Simulation summary

crystal & space group & system & observed & theory & remark & result \\
\hline
HgPt$_2$I$_6$ & P$\bar{1}$, no. 2 & - & - & r²SCAN+rVV10 & - & density ρ 7.12 g/cm3; decomposition energy ΔE$_d$ (compound minus competing phases) 63 meV/atom; E$_{coh}$ 2.57 eV/atom \\
Gd5Rh3 & P63/mcm & - & - & DFT (r2SCAN) & - & volume 23.8 A^3/atom \\
RhAsTe & Pmn2$_1$, no. 31 & - & RhAsTe (pyrite-type derivative): density 8.66 g/cm³ (298 K, X-ray density) & DFT (r2SCAN) & - & density ρ 8.20 g/cm3; decomposition energy ΔE$_d$ (compound minus competing phases) 25 meV/atom; E$_{coh}$ 4.06 eV/atom; electronic DOS g(E$_F$) 0.08 per eV per atom \\
KBS$_2$O$_8$ & C2, no. 5 & - & - & DFT (r2SCAN) & - & computed smallest direct band-gap energy E$_g$,dir 6.89 eV \\
CrSbO3 & R3c & - & - & r²SCAN+rVV10 & - & density ρ 6.03 g/cm3; decomposition energy ΔE$_d$ (compound minus competing phases) 123 meV/atom; E$_{coh}$ 4.86 eV/atom \\
UWCN & Pnma, no. 62 & - & - & DFT (r2SCAN) & - & volume 12.4 A^3/atom \\
Y2Rh2In & P4/mbm & - & - & DFT-PBE & - & E$_{form}$ -0.75 eV/atom \\
Au2O(CO3) & P-1 & - & - & r²SCAN+rVV10 & - & E$_{form}$ -0.59 eV/atom \\
Mn2Ta2O9 & P1 & - & - & r²SCAN+U & - & volume 11.0 A^3/atom \\
ordered Sr$_{0.5}$Ca$_{0.5}$Co$_2$As$_2$ & Cmmm, no. 65 & - & - & DFT (r2SCAN) & - & computed VBM–CBM gap 0.00 eV \\
La2Os7 & R-3m & no spin & - & DFT (r2SCAN) & - & volume 18.2 A^3/atom \\
ordered Cs$_{0.25}$K$_{0.75}$F & I$\bar{4}$3m, no. 217 & - & - & hybrid DFT (HSE06) & - & computed smallest direct band-gap energy E$_g$,dir 7.70 eV; density ρ 3.15 g/cm3; decomposition energy ΔE$_d$ (compound minus competing phases) 20 meV/atom \\
Sn$_3$Ge$_2$Sb$_2$Te$_8$ & P$\bar{3}$m1, no. 164 & - & - & r²SCAN+rVV10 & - & volume 30.6 A^3/atom \\
Li$_2$MoS$_4$ & I$\bar{4}$2m, no. 121 & - & - & r²SCAN+rVV10 & - & net spin moment 0.00 μB per atom \\
CsRb$_4$AgAu$_4$ & P4/mmm, no. 123 & - & - & DFT (r2SCAN) & - & volume 35.9 A^3/atom \\
CrO$_2$F$_2$ & P2$_1$/c, no. 14 & - & volume 12.49 Å³/atom (153 K, diffraction) & r²SCAN+rVV10 & - & volume 12.2 A^3/atom \\
N$_3$S$_4$Cl & Cmcm, no. 63 & - & - & r²SCAN+D4 & - & computed smallest direct band-gap energy E$_g$,dir 1.82 eV \\
ZnTe$_2$O$_5$ & Pbcn, no. 60 & - & - & DFT (r2SCAN) & - & volume 14.7 A^3/atom \\
Sc$_2$ThS$_4$ & P2/m, no. 10 & - & - & hybrid DFT (HSE06) & - & computed VBM–CBM gap 0.00 eV \\
K$_6$VAsTe$_3$ & P6$_3$mc, no. 186 & - & - & r²SCANh & - & computed VBM–CBM gap 1.59 eV \\
VRuP & Pmmn, no. 59 & - & - & DFT-PBEsol & - & density ρ 7.94 g/cm3; electronic DOS g(E$_F$) 0.91 per eV per atom \\
BaGdAuSe$_3$ & Cmcm, no. 63 & - & - & r²SCAN+rVV10 & the magnetic order is undecided & largest local moment 6.98 μB; saturation magnetization 0.00 T; energy advantage of parallel spin alignment over the best alternative arrangement 0.0 meV per magnetic atom \\
KCuZnTe$_2$ & I$\bar{4}$m2, no. 119 & - & - & hybrid DFT (HSE06) & - & computed VBM–CBM gap 1.86 eV \\
LiFeS$_2$ & P3m1, no. 156 & - & - & DFT (r2SCAN) & - & density ρ 2.65 g/cm3; E$_{coh}$ 3.86 eV/atom \\